Calculated properties

With r2SCAN meta-GGA, we obtain for LaRh2As2 (P4/nmm) (+0.75% biaxial strain in the (001) plane) a V/N of 18.7 Å3/atom.

Calculations on FeCoO2 (P3m1) (+0.75% uniaxial strain along [0001]) with vdW-DF-C09 yield a magnetic moment of 1.68 μB/atom.

With GGA-PBE, we obtain for Ba3Ti2O7 (Fmm2) (-1% biaxial strain in the (001) plane) a calculated energy gap of 2.15 eV.

Calculations on LaLuAl2O6 (P2_1/c) (on the lattice of YLuAl2O6) with HSE03 yield a calculated direct band gap of 4.757 eV.

With GGA-PBE, we obtain for Cd3SeTe2 (Imm2) (+1.5% biaxial strain in the (001) plane) a conduction-band effective mass of 0.04 mₑ.

With PW91, we obtain for TiMo2Si6 (C222) a V/N of 13.8 Å3/atom.

Calculations on HfGeTi2O8 (Pmm2) with rVV10 yield a V/N of 11.4 Å3/atom.

Calculations on alpha-titanium sesquioxide with GGA-PBE yield a V/N of 10.5 Å3/atom. Measurements on it find a volume of 10.44 Å³/atom (diffraction).

Calculations on a 2D slab of cadmium(II) chloride with HSE06@PBE yield an E_vac − E_CBM of 3.83 eV.

With rVV10, we obtain for TiCrO2Cl2 (Pmm2) a formation energy of -2.12 eV per atom.

Calculations on zinc-blende aluminium phosphide (+1.5% uniaxial strain along [001]) with GGA-PBEsol yield a V/N of 20.5 Å3/atom.

Calculations on LaMgBiSb (P4/nmm) with GGA-PBEsol yield an electronic DOS in a window of about ±0.2 eV centered on the Fermi energy of 0.516 states/eV per atom.

With PET-OMat-S (machine-learned potential), we obtain for BiInN2 (R-3m) (remark: without LO-TO splitting) a highest-frequency Γ mode without LO–TO splitting of 432 cm^-1.

Calculations on ordered Sn0.25Si0.75C (P3m1) (+1% biaxial strain in the (0001) plane) with GGA-PBE yield a strain energy per atom of 3.373 meV per atom and an average in-plane stress (σxx + σyy)/2 (tensile > 0) of 4.459 GPa.

Calculations on AlGaO3 (R32) with HSEsol yield a calculated energy gap of 5.84 eV. Experiment gives AlGaO3 (alloy, R-3c) a band gap of 6.45 eV (film, XPS energy-loss onset).

With MACE-MPA-0 (machine-learned potential), we obtain for CoAg (P-6m2) (-2% biaxial strain in the (11-20) plane) a V/N of 14.4 Å3/atom.

Calculations on Cs3AgS (P6_3/mmc) with SevenNet-l3i5 (machine-learned potential) (remark: doubtful: it relaxed to a cell whose proportions differ from the given one's by over 8%; without LO-TO splitting) yield a highest-frequency Γ mode without LO–TO splitting of 227 cm^-1.

Calculations on rock-salt ZrN (Fm-3m) (+1.5% biaxial strain in the (001) plane) with GGA-PBEsol yield a minimum optical phonon frequency ω_min at the Γ point (imaginary modes negative) of 459.0 cm^-1.

With GFN1-xTB (tight binding), we obtain for carborundum (R-3m) (-0.8% uniaxial strain along [11-20]) a minimum optical phonon frequency ω_min at the Γ point (imaginary modes negative) of 202.4 cm^-1.

Calculations on KRbCd2O3 (R-3m) with GGA-PBE (remark: without LO-TO splitting) yield a highest-frequency Γ mode without LO–TO splitting of 657 cm^-1.

With MACE-MPA-0 (machine-learned potential), we obtain for LuScSi2O7 (C2) a V/N of 12.3 Å3/atom.

Calculations on 1T-tin(IV) selenide (P-3m1) with PBE+D3(BJ) yield an incompressibility of 34 GPa.

Calculations on BiSb3SeTe5 (R3m) (-1.5% uniaxial strain along [1-100]) with PET-MAD-S 1.6+D3(BJ) (machine-learned potential) yield a V/N of 32.1 Å3/atom.

With HSE06@PBE, we obtain for Ag2TaNbO6 (R3) a calculated direct band gap of 3.993 eV.